* K3AlO3 [C2/m, no. 12]: DFT-HSE06 calculated minimum direct band gap 4.62 eV
* silver metaniobate [Pmc2_1, no. 26]: DFT-HSE06 calculated minimum direct band gap 3.32 eV; vs experiment: AgNbO3 (Pbcm): band gap 2.8 eV (polycrystal, UV-vis absorption)
* Hg2(OH)Cl [P2_1/m, no. 11]: DFT-HSE06 calculated minimum direct band gap 3.72 eV
* Ca2CuZn2P3 [P6_3/mmc, no. 194]: DFT-HSE06 calculated minimum direct band gap 1.28 eV